DFT results

At the CHGNet 0.3.0 (machine-learned potential) level, xifengite (Fe$_{5}$Si$_{3}$) (+1% equibiaxial strain in (0001)) shows an atomic volume of 11 Å³ per atom. Experiment gives unstrained Fe5Si3 (P63/mcm) a volume of 11.58 Å³/atom (diffraction).